DFT results

When ScAl3 (scandium trialuminide) (Pm-3m) (on the lattice of RhAl3) is calculated with PET-OMat-S (machine-learned potential), the polycrystalline longitudinal sound velocity is 9.190 km/s, the polycrystalline transverse sound velocity is 5.402 km/s and the θ_D from the mean sound velocity is 730.8 K.
When Lu3PbC (Pm-3m) is calculated with PET-OMAD-S (machine-learned potential), the polycrystalline longitudinal sound velocity is 3.799 km/s, the polycrystalline transverse sound velocity is 2.272 km/s and the θ_D from the mean sound velocity is 270.3 K.
We ran PBE on Rb3KCl4 (Pm-3m) and found that its polycrystalline longitudinal sound velocity is 3.299 km/s, its polycrystalline transverse sound velocity is 1.845 km/s and its θ_D from the mean sound velocity is 184.1 K. Experiment gives K0.25Rb0.75Cl (alloy, rock salt, Fm-3m) a longitudinal speed of sound of 3.203 km/s (300 K, Hill average from single-crystal stiffnesses, resonance) and a transverse speed of sound of 1.733 km/s (300 K, Hill average from single-crystal stiffnesses, resonance).
We ran PET-OMAD-S (machine-learned potential) on NbTiMo2 (Fm-3m) and found that its polycrystalline longitudinal sound velocity is 5.091 km/s, its polycrystalline transverse sound velocity is 2.008 km/s and its θ_D from the mean sound velocity is 269.9 K.
We ran r²SCAN on NbMo (Pm-3m) (1 + 1 superlattice) and found that its polycrystalline longitudinal sound velocity is 5.906 km/s, its polycrystalline transverse sound velocity is 2.870 km/s and its θ_D from the mean sound velocity is 375.8 K. Experimentally, Nb0.5Mo0.5 (alloy, bcc, Im-3m) has a Debye temperature of 380 K (calorimetric).
When beta-cristobalite silica (I-42d) (-4.5% biaxial strain in the (110) plane) is calculated with PBEsol, the polycrystalline longitudinal sound velocity is 5.080 km/s, the polycrystalline transverse sound velocity is 3.221 km/s and the θ_D from the mean sound velocity is 438.8 K. Experimentally, unstrained SiO2 (P3121) has a Debye temperature of 567 K (from elastic constants, from Voigt-Reuss-Hill speeds of measured elastic constants). Experimentally, unstrained SiO2 (amorphous, fused quartz) has a transverse speed of sound of 3.751 km/s. Experimentally, unstrained SiO2 (α-quartz, P3121) has a longitudinal speed of sound of 6.05 km/s (298 K).
When TiSiC2 (P-4m2) (-0.8% biaxial strain in the (110) plane) is calculated with PBEsol, the polycrystalline longitudinal sound velocity is 8.686 km/s, the polycrystalline transverse sound velocity is 4.011 km/s and the θ_D from the mean sound velocity is 594.8 K.
When C15 HfW2 (Fd-3m) is calculated with PET-OMAD-S (machine-learned potential), the polycrystalline longitudinal sound velocity is 4.373 km/s, the polycrystalline transverse sound velocity is 2.193 km/s and the θ_D from the mean sound velocity is 279.9 K.